Calculated properties

LDA run on Ag4C2S3O3 (Pm) finished: electron effective mass = 0.80 m_e
MACE-MPA-0 (machine-learned potential) run on Cs2RuO2Cl4 (I4/mmm) finished: E_form = -1.36 eV per atom
SOGGA run on PtSn intermetallic (P6_3/mmc), constrained to the TiSn lattice (remark: doubtful: it relaxed to a cell whose proportions differ from the given one's by over 8%; without LO-TO splitting) finished: highest optical phonon frequency at Γ = 151 cm^-1
r²SCAN run on tellurium trioxide (TeO3) (R-3c) (remark: doubtful: two programs disagree under PBEsol) finished: lattice parameter along the a axis = 4.936 Å, length of lattice vector c = 13.06 Å, average nearest-neighbor distance = 1.914 Å, smallest first-neighbour distance of tellurium = 1.914 Å, maximum first-shell bond length around tellurium = 1.914 Å [experimental value: a = 4.901, c = 13.03 Å (powder X-ray diffraction)]